Calculated properties

According to hybrid DFT (HSE06), BeCe2As2Te [P-6m2] has a largest on-site spin moment of 0.985 μ_B.

According to PET-OMat-S (machine-learned potential), BaCa7Zn4S12 [Pm] (remark: without LO-TO splitting) has a highest optical phonon frequency at Γ of 339 cm^-1.

At the HSE06+D3(BJ)-ATM level, cubic perovskite RuSrO3 (remark: doubtful) shows a largest on-site spin moment of 1.123 μ_B. In experiments on RuSrO3 (Pnma), the ordered moment is 1.4 μB (for Ru, neutron powder diffraction).

At the DFT (PBEsol) level, Ti2IrCo2Al [Amm2] (+1.5% biaxial strain in the (100) plane) shows a calculated E_gap of 0.00 eV.